DFT results

formula & space group & measured & method & result \\
\hline
NaGe3P3 & Pmc21, orthorhombic & a = 3.628, b = 8.407, c = 10.332 Å (93 K, diffraction, on the paper's own axes) & BLYP & lattice constant a 3.739 Å; lattice constant b 8.580 Å; lattice constant c 11.026 Å \\
lanthanum oxybromide & P4/nmm, tetragonal & a = 4.159 Å (PbFCl type) & SCAN & lattice constant a 4.130 Å; lattice constant c 7.599 Å \\
A15 Mo3Al & - & a = 4.95 Å (A15) & OFR2 & lattice constant a 4.929 Å \\
HfAu3 & Pmmn & - & DFT (r2SCAN) & lattice constant a 4.814 Å; lattice constant b 6.059 Å; lattice constant c 4.909 Å \\
BaSn5 & P6/mmm & a = 5.37, c = 7.097 Å (hexagonal, single crystal, 300 K, single-crystal X-ray diffraction) & LAK & lattice constant a 5.507 Å; lattice constant c 7.411 Å \\
caesium chromate & Pnma, orthorhombic & a = 8.363, b = 6.226, c = 11.135 Å (diffraction, on the paper's own axes) & r2SCANh & lattice constant a 8.440 Å; lattice constant b 6.285 Å; lattice constant c 11.197 Å \\
K2Ca(CO3)2 & R-3m & a = 5.382, c = 18.156 Å (diffraction) & r2SCAN0 & lattice constant a 5.352 Å; lattice constant c 18.009 Å \\
Be3Al2Si6O18 beryl & - & a = 9.215, c = 9.19 Å (beryl, 298 K) & vdW-DF2 & lattice constant a 9.376 Å; lattice constant c 9.299 Å \\